Computed values

SevenNet-l3i5 (machine-learned potential) gives rock-salt SrS (Fm-3m) a longitudinal speed of sound in a polycrystal of 4.818 km/s, a transverse speed of sound in a polycrystal of 2.716 km/s and an elastic Debye temperature of 296.8 K.
MACE-MPA-0 (machine-learned potential) gives ordered Ba₀.₅Sr₀.₅NbO₃ (Fm3̄m, No. 225) (-2.25% biaxial (001) strain at constant perpendicular cell length) an energy relative to the unstrained cell of 19.16 meV/atom and a mean in-plane stress, positive in tension of -10.58 GPa.
rSCAN predicts that an ultrathin sheet of GaSbSeTe₂ has a theoretical smallest direct gap of 1.123 eV.
PBE predicts that HfTiSi2 (Pmc21) (+2% biaxial strain in the (001) plane, other dimensions held) has a mean distance to the nearest neighbour of 2.578 Å, a shortest distance from Ti to its first shell of neighbours of 2.681 Å and a longest distance from Ti to its first shell of neighbours of 2.835 Å.
LDA (VWN) predicts that D023 HfAl3 (I4/mmm) has a density of states within about 0.2 eV of the Fermi level of 0.284 states/eV per atom.
PBEsol gives ordered Ge₀.₅Si₀.₅O₂ (P321, No. 150) (remark: doubtful) a lattice constant c of 8.977 Å and a mean distance to the nearest neighbour of 1.678 Å.
Experimentally, unstrained ZrO2 (P21/c) has a band gap of 5.5 eV. BLYP predicts that monoclinic zirconia (P2₁/c, No. 14) (+2% biaxial (001) strain at constant perpendicular cell length) has a theoretical band gap of 3.6 eV.
PBEsol gives ordered TiSi₀.₅Ge₀.₅N₂O (P1, No. 1) (+1% biaxial (001) strain at constant perpendicular cell length) a mean distance to the nearest neighbour of 1.762 Å, a shortest distance from Si to its first shell of neighbours of 1.655 Å and a longest distance from Si to its first shell of neighbours of 1.758 Å.
PBE predicts that ordered Li₃P₀.₅As₀.₅ (P6̄m2, No. 187) has an electron effective mass of 0.29 electron masses.
PET-MAD-S 1.6 (machine-learned potential) predicts that ScYO3 (R3c) (-1.5% uniaxial strain along [0001]) has an energy relative to the unstrained cell of 1.414 meV/atom and a uniaxial stress, positive in tension of -2.383 GPa.
r2SCAN predicts that ordered Ni₂Si₀.₂₅Ge₀.₇₅ (P6̄m2, No. 187) (remark: doubtful: it includes the strain energy of another functional's geometry) has a formation energy of -0.3 eV per atom.
As measured, CdTe (F-43m) has a highest zone-centre phonon of 141 cm⁻¹ (Raman scattering). SevenNet-l3i5 (machine-learned potential) predicts that wurtzite cadmium telluride (P6₃mc, No. 186) (remark: without LO-TO splitting) has a highest zone-center phonon of 133 cm⁻¹.